DFT results

According to DFT-r2SCAN, ordered ZrSe0.75S0.25 (Pm-3m) has a min. optical phonon freq. at Γ (imag. as negative) of -157.3 cm⁻¹.
At the PET-OMat-S (machine-learned potential) level, BAlAsSb (Pmm2) (remark: without LO-TO splitting) shows a highest optical phonon frequency at Γ of 539 cm⁻¹.
At the DFT-PBEsol level, delafossite CoPdO2 (-0.5% [11-20] uniaxial strain) shows a lattice constant a of 2.813 angstrom, a unit-cell parameter c of 17.63 angstrom, a ρ_calc of 8.160 g cm⁻³, a mean NN distance of 1.907 angstrom, a minimum first-shell distance around O of 1.882 angstrom and a longest center-to-vertex distance in the O coordination polyhedron of 1.982 angstrom. When unstrained CoPdO2 (delafossite 3R, R-3m) is measured, a = 2.831, c = 17.746 Å (hexagonal setting, powder X-ray diffraction).
At the DFT-PBE level, WSnYbO6 (P4mm) shows a heat of formation of -2.17 eV per atom.
According to DFT (LDA), Al4TeSe2S (P3m1) has an orientationally averaged effective hole mass (harmonic average) of 0.306 m_0.
According to PET-MAD-S 1.6 (machine-learned potential), NiSi (Pmmn) (+2.4% biaxial strain in (100), no Poisson relaxation) has a min. optical phonon freq. at Γ (imag. as negative) of 162.2 cm⁻¹.
According to DFT-PBE, NiCoIrTi (Pmmm) has a volume per atom of 12.7 Å³/atom.
At the PET-OMat-S (machine-learned potential) level, ordered Sn0.25Si0.75C (Amm2) shows a min. optical phonon freq. at Γ (imag. as negative) of 154.6 cm⁻¹.
At the DFT-PBEsol level, Ruddlesden-Popper ZrBa2O4 (I4/mmm) shows a C33 of 203.2 GPa and a C44 of 45.59 GPa.
At the DFT-PBEsol level, hcp Ru ((0001) in-plane biaxial strain of +2.25%) shows a N(E) within ~0.2 eV of EF of 0.793 states/eV per atom, a ⟨vF⟩ of 6.718 10⁵ m/s, an E(ε) − E(0) of 26.00 meV/atom and a half-trace of the in-plane stress tensor (compression negative) of 13.99 GPa.
According to PET-OMat-S+D3(BJ) (machine-learned potential), Al2SiO5 (Cmcm) has a volume per atom of 9.3 Å³/atom. Experiment gives Al2SiO5 (P-1) a volume of 9.17 Å³/atom (298 K, diffraction).
At the DFT (LDA) level, NiFe2 (Fd-3m) (remark: doubtful: it includes the strain energy of another functional's geometry) shows an E − E(I4/mmm) of 184.3 meV/atom.
According to DFT (LDA), Nb3TaC2N2 (Cm) (ε = +2% along [010], all other strain components zero) has a mean NN distance of 2.098 angstrom, a minimum first-shell distance around C of 2.118 angstrom and a longest center-to-vertex distance in the C coordination polyhedron of 2.159 angstrom.
According to DFT-PBEsol, SnAuHo (F-43m) ((001) in-plane biaxial strain of +2%) has a ρ_calc of 10.53 g cm⁻³, a mean NN distance of 2.910 angstrom, a minimum first-shell distance around Sn of 2.910 angstrom, a longest center-to-vertex distance in the Sn coordination polyhedron of 2.910 angstrom and a strain along the (001) plane normal of -1.738 %.
At the DFT-PBEsol level, HfTi3O8 (Cmmm) (+1.5% biaxial strain in the (010) plane) shows an orientationally averaged effective hole mass (harmonic average) of 2.377 m_0, an E(ε) − E(0) of 8.691 meV/atom and a half-trace of the in-plane stress tensor (compression negative) of 8.681 GPa.
At the DFT (LDA) level, CdPb3S4 (R-3m) ((0001) in-plane biaxial strain of +2%) shows a volume per atom of 23.6 Å³/atom.